Computed values

HSE06 predicts that L12 Ni3In (+2% [110] uniaxial strain) (remark: without LO-TO splitting) has a top zone-centre optical mode of 252 1/cm.
PBEsol predicts that SrBiBS4 in #12 (+2.4% isotropic strain within the (100) plane) (remark: without LO-TO splitting) has a top zone-centre optical mode of 881 1/cm.
r²SCAN predicts that EuC2 in #139 (biaxially strained by +3% in the (001) plane, cell otherwise fixed) (remark: without LO-TO splitting) has a top zone-centre optical mode of 1816 1/cm. Experimentally, unstrained EuC2 (C2/c) has a highest zone-centre phonon of 1837 cm⁻¹ (powder, Raman).
PBEsol gives BaPtCdSn2 in #44 (remark: without LO-TO splitting) a top zone-centre optical mode of 175 1/cm.
PET-MAD-S 1.6 (machine-learned potential) predicts that Fr2KLaI6 in Fm-3m (remark: without LO-TO splitting) has a top zone-centre optical mode of 137 1/cm.
EAM (force field) gives Pt3Au2 in P-3m1 (remark: without LO-TO splitting) a top zone-centre optical mode of 135 1/cm.
r²SCAN predicts that Ca2Pd4SiGeAs2 in Amm2 (remark: without LO-TO splitting) has a top zone-centre optical mode of 343 1/cm.
HSE06 gives Rb4H4TeS3 in #8 (remark: without LO-TO splitting) a top zone-centre optical mode of 4282 1/cm.
PET-MAD-S 1.6 (machine-learned potential) predicts that Ba4Cu2Sb3P in Cm (remark: without LO-TO splitting) has a top zone-centre optical mode of 254 1/cm.
PBEsol predicts that W2GaSi3 in #99 (remark: without LO-TO splitting) has a top zone-centre optical mode of 410 1/cm.
PET-OMAD-S (machine-learned potential) predicts that CsRbMg2As2 in P4mm (remark: without LO-TO splitting) has a top zone-centre optical mode of 281 1/cm.
optB88-vdW predicts that WNbS2Se2 in P-6m2 (remark: without LO-TO splitting) has a top zone-centre optical mode of 401 1/cm.